DFT-LDA run on MgSiO3 post-perovskite (Cmcm) finished: cell volume per atom = 8.0 Å3/atom; vs experiment: MgSiO3 (Pbca): volume = 10.42 Å³/atom (diffraction)